DFT results

orthorhombic YFeO3 (space group Pnma) by revPBE+D3 (remark: in its own antiferromagnetic order) -> net magnetic moment μ 0.00 Bohr magnetons per atom
nine-layer rhombohedral BaRuO3 by revTPSS -> net magnetic moment μ 0.00 Bohr magnetons per atom [lab value: BaRuO3 (3C cubic perovskite, Pm-3m): saturation moment per atom 0.16 μB]
L12 FeNi3 (space group Pm-3m) by vdW-DF2 -> net magnetic moment μ 1.20 Bohr magnetons per atom [lab value: saturation moment per atom 1.2 μB (Cu3Au type, 0 K, ordered state)]
KEuGeS4 (space group P21) by DFT-r2SCAN -> net magnetic moment μ 0.86 Bohr magnetons per atom
ZrAu2 (space group I4/mmm) by vdW-DF3-opt2 -> net magnetic moment μ 0.00 Bohr magnetons per atom
monoclinic CuF2 (space group P21/c) by r²SCAN-L (remark: in its own antiferromagnetic order) -> net magnetic moment μ 0.00 Bohr magnetons per atom
CrSi (space group P213) by PBE0 -> net magnetic moment μ 0.29 Bohr magnetons per atom
Nd3Ni13B2 (space group P6/mmm) by r²SCAN+D4 (remark: in its own antiferromagnetic order; 4f moments left out) -> net magnetic moment μ 0.00 Bohr magnetons per atom [lab value: Nd3Ni13B2 (phase not stated): saturation moment per atom 0.381 μB (4.2 K, at 9 T)]